Experimentally, Si3N4 (P63/m) has a volume of 10.39 Å³/atom (150 K, diffraction). When cubic Si3N4 is calculated with DFT-LDA, the volume per atom is 8.1 Å3/atom. When AuCuInGaTe3Se [P1] is calculated with HSE, the volume per atom is 28.9 Å3/atom. We ran MACE-MPA-0 (machine-learned potential) on CsNaZnO2 [C2/c] and found that its volume per atom is 17.5 Å3/atom. We ran HSE03 on Ga4NP2Sb [P-4m2] and found that its volume per atom is 19.6 Å3/atom. When AlGaPBi [Cc] is calculated with MACE-MPA-0 (machine-learned potential), the volume per atom is 26.3 Å3/atom. When OsOI2 [Immm] is calculated with r2SCAN+D3(BJ), the volume per atom is 24.7 Å3/atom. As measured, unstrained HfSiO4 (I41/amd) has a volume of 10.73 Å³/atom (diffraction). When HfSiO4 [I41/amd] (+2% biaxial strain in the (110) plane) is calculated with DFT-LDA, the volume per atom is 10.6 Å3/atom. We ran DFT-LDA on ZnGaAlS2O2 [C2] (-2% biaxial strain in the (001) plane) and found that its volume per atom is 15.3 Å3/atom. We ran GGA-PBEsol on Al2Se5 [I4/m] and found that its volume per atom is 23.6 Å3/atom. We ran r²SCAN on CaScPO [Pmma] and found that its volume per atom is 19.7 Å3/atom. We ran GGA-PBEsol on Mo2Si [P-3m1] and found that its volume per atom is 14.4 Å3/atom. When unstrained VPt (P4/mmm) is measured, the volume is 14.08 Å³/atom (diffraction). When B19 VPt [Pmma] (+0.8% uniaxial strain along [010]) is calculated with r2SCAN+SOC, the volume per atom is 14.0 Å3/atom. When CsRbCaCl4 [I4mm] is calculated with r²SCAN, the volume per atom is 34.7 Å3/atom. When MgCaS2 [R-3m] is calculated with PBEsol+D3(BJ), the volume per atom is 19.0 Å3/atom. When Cs2FeCdC6N6 [Fm-3m] is calculated with LAK, the volume per atom is 19.7 Å3/atom. We ran GGA-PBEsol on Rh2Al3 [P-3m1] and found that its volume per atom is 15.2 Å3/atom.